Q: What does r2SCAN give for Ba2ZnS3 (Pnma) (+0.8% biaxial strain in the (001) plane)?
A: The volume is 27 Å^3/atom.
As measured, unstrained Ba2ZnS3 (Pnma) has a volume of 26.74 Å³/atom (diffraction).

Task: estimate the r2SCAN result for the Li-Mg-Ir-Zn compound Li₃MgIr₄Zn₄ (Cm, monoclinic).
Answer: average Ir-site bond length (14 nearest neighbors) 2.834 Å

Task: estimate the r2SCAN result for Ni4Au2CuAgPb8 (C2/m) (at 1 GPa).
Answer: maximum first-shell Pb–neighbour separation r_max 2.911 Å and volumetric change -1.246 %

Task: estimate the r2SCAN result for NaNbWO₆ (sodium niobium tungsten oxide) (P-42₁m, tetragonal) (biaxial ε∥ = +1%, (001) plane).
Answer: volume 13 Å^3/atom

Task: estimate the PBEsol result for Sn₂Cd₃Se₂Te₃ (Imm2, orthorhombic).
Answer: theoretical density 6.970 g/cm³, mean NN distance 2.916 Å, a-axis lattice constant 4.229 Å, b-axis length 5.968 Å, unit-cell parameter c 21.06 Å and average Cd-site bond length (6 nearest neighbors) 2.964 Å

Task: estimate the PBEsol+DMFT result for the Rh-Ag-Cu compound Rh₄AgCu (Amm2, orthorhombic) (in the Co₄AgCu lattice).
Answer: max. long-lived d moment (PM state) 0.178 μ_B, highest instantaneous on-site magnetic moment of the d electrons 1.260 μ_B and ratio of the quasiparticle effective mass to the band mass 1.225

Task: estimate the r2SCAN+rVV10+SOC result for the Mg-Pt-Pd-In compound Mg₄Pt₂PdIn (R-3m, rhombohedral).
Answer: volume 17 Å^3/atom

Q: What does HISS give for the Mn-Ni-Ga compound MnNi₂Ga (P4/mmm, tetragonal)?
A: The net magnetic moment μ is 1.2 μB per atom.
As measured, MnNi2Ga (Fm-3m) has a saturation moment per atom of 1 μB (bulk samples).

Task: estimate the HSEsol result for Mg₅S₄Te (I-4, tetragonal).
Answer: calculated lowest direct band-gap energy E_dir 3.750 eV and median of the energy distribution of optical transitions 7.201 eV

Q: What does PBEsol give for the V-Ir-Zn compound VIr₂Zn (P4/mmm, tetragonal)?
A: The bulk elastic modulus is 253 GPa.

Q: What does SevenNet-l3i5 (machine-learned potential) give for KHgCl₃ (potassium mercury chloride) (Pm-3m, cubic)?
A: The E_form is -1.1 eV/atom.
Experimentally, KHgCl3 (phase not stated) has a formation enthalpy of -1.391 eV/atom.

Q: What does BLYP give for iron(II) tungstate (FeWO₄) (P-1, triclinic)?
A: The density of states N(E) averaged over approximately EF ± 0.4 eV is 0.492 states/eV per atom, the spin polarization near the Fermi level is -99.82 % and the largest on-site spin moment is 3.591 μ_B.
Measurements on FeWO4 (P2/c) find an ordered moment of 4.75 μB (for Fe, at 30 K, by neutron diffraction, on a powder).

Task: estimate the PBEsol result for V₂GaSi (vanadium gallium silicide) (P6₃/mmc, hexagonal).
Answer: volume 15 Å^3/atom

Q: What does r2SCAN give for Pb₂STe (R3m, rhombohedral) (remark: doubtful)?
A: The effective mass of electrons is 0.16 m0.

Q: What does PBEsol give for the W-Ru compound WRu₈ (I4/mmm, tetragonal)?
A: The bulk elastic modulus is 339 GPa.

Task: estimate the r2SCAN result for Zn2SbTi3O8 (R-3m).
Answer: density of states N(E) averaged over approximately EF ± 0.4 eV 0.359 states/eV per atom